Simulation summary

r2SCAN meta-GGA predicts that a neutral Mg-on-Cu antisite (next to 4 Cu, 4 Mg and 4 Pd) in Mg2Pd3Cu3 (Pmmm) (32-atom cell) has a mean outward relaxation of the nearest neighbours around the defect of 0.066 angstrom and a maximum atomic displacement in the host lattice of 0.153 angstrom.

sX-LDA gives Pb3S2Se (C2/c) a calculated Eg of 0.53 eV.

DFT (PBEsol) predicts that the SrAgBi(112̄0) surface (P6₃mc, no. 186) (t_film = 7.3 Å) has a conduction band minimum below the vacuum level of 3.71 eV.

HSE06 hybrid DFT gives a neutral Ir vacancy defect (Vac_Ir) (site 2 of 2) in MoIr₆Rh (P6̄m2, no. 187) (24-atom supercell, referenced to the pure elements) (remark: doubtful: it includes the strain energy of another functional's geometry) a defect formation energy of 2.15 eV.

HSE06 hybrid DFT gives the (10-10) surface of Y6GaSn2 (P-62m) (7.1 Å film) (remark: doubtful: it includes the strain energy of another functional's geometry) a specific surface energy of 1.07 J/m2.

PET-OMat-S (machine-learned potential) predicts that Ta₆W₅Co (Immm, no. 71) has a K0 of 231 GPa.

r2SCAN meta-GGA predicts that the (110) surface of AuNiSb (F-43m) (6.4 Å film) (remark: doubtful) has a density of electronic states g(E) within roughly 0.2 eV on either side of the Fermi level of 0.541 states/eV per atom.

HISS gives the RbBi₂Br₇(010) surface (P1̄, no. 2) (t_film = 9.1 Å) a conduction band minimum below the vacuum level of 3.78 eV.

DFT-LDA predicts that the (100) surface of AlB2PAs2 (Imm2) (7.0 Å film) has an E_vac − E_VBM of 5.55 eV.

r2SCAN meta-GGA gives neutral Y on the Ga site (Y_Ga) in YRuGa (P6̄m2, no. 187) (36-site supercell) a density of electronic states g(E) within roughly 0.4 eV on either side of the Fermi level of 0.637 states/eV per atom.

SevenNet-0 (machine-learned potential) predicts that the BaO₆Cl₂(010) surface (Fdd2, no. 43) (t_film = 6.7 Å) has a specific surface energy of 0.19 J/m2.

DFT-LDA gives the SrRhAs(112̄0) surface (P6₃/mmc, no. 194) (t_film = 6.2 Å) a density of electronic states g(E) within roughly 0.2 eV on either side of the Fermi level of 0.651 states/eV per atom.

HSE06 hybrid DFT gives MnNi₂Zn (Fm3̄m, no. 225) a calculated Eg of 0.00 eV.

r2SCAN meta-GGA predicts that a slab cut parallel to the (101) plane of Rh₅Zn (roughly 10 Å in thickness, corresponding to a {331} face of the cubic parent) has a workfunction of 4.61 eV.

AM05 predicts that the MnPd₁₀(100) surface (C2/m, no. 12) (t_film = 13.4 Å) has a density of electronic states g(E) within roughly 0.2 eV on either side of the Fermi level of 1.634 states/eV per atom, a spin polarization around the Fermi energy of 2.77 % and a largest local magnetic moment (spin contribution) of 4.007 μ_B.

HSE06 hybrid DFT predicts that the PtPd₅(010) surface (C2/m, no. 12) (t_film = 12.4 Å) has a workfunction of 4.93 eV.

DFT-LDA predicts that ordered KI₀.₅Cl₀.₅ (P4/mmm, no. 123) has a Voigt–Reuss–Hill shear modulus of 8.75 GPa, an E_Hill of 22.66 GPa, an energy relative to the composition-weighted average of KCl and KI in their Fm3̄m forms of 60.09 meV per atom, a Poisson's ratio (Voigt–Reuss–Hill average) of 0.295, a polycrystalline longitudinal elastic wave velocity vl of 3.228 km s⁻¹ and a shear sound speed (polycrystalline) of 1.741 km s⁻¹.

BEEF-vdW gives the Au₃Cu₂(001) surface (C2/m, no. 12) (t_film = 13.4 Å) a density of electronic states g(E) within roughly 0.2 eV on either side of the Fermi level of 0.302 states/eV per atom.

r2SCAN+SOC predicts that neutral Nb on the Ta site (Nb_Ta) in TaNbSn (I4mm, no. 107) (27-atom supercell, referenced to the pure elements) has a defect formation energy of -0.24 eV.

HSE12s predicts that the Y₂FeC₂(001) surface (C2/m, no. 12) (t_film = 16.9 Å) has a density of electronic states g(E) within roughly 0.2 eV on either side of the Fermi level of 0.263 states/eV per atom, a spin polarization around the Fermi energy of -11.29 % and a largest local magnetic moment (spin contribution) of 2.524 μ_B.

As measured, AcOCl (P4/nmm) has a volume of 21.31 Å³/atom (diffraction). r2SCAN meta-GGA gives actinium oxychloride (AcOCl) (P4/nmm, no. 129) a mean atomic volume of 21.6 Å^3/atom.

r2SCAN meta-GGA gives a neutral Sc vacancy defect (Vac_Sc) in Sc₃Ru₂In₃ (P31m, no. 157) (24-atom supercell, referenced to the pure elements) a defect formation energy of 3.32 eV.

PBEsol+DMFT gives the Ir₅Co(101̄0) surface (P6̄2m, no. 189) (t_film = 4.0 Å) (remark: not the ground state) a highest long-lived on-site d-electron moment in the paramagnetic (PM) phase of 1.224 μ_B, a largest equal-time local magnetic moment of any d shell of 1.761 μ_B and a mass enhancement m*/m of 1.613.

HSE06 hybrid DFT predicts that HfLi3AuHg (P3m1) has a calculated Eg of 0.00 eV.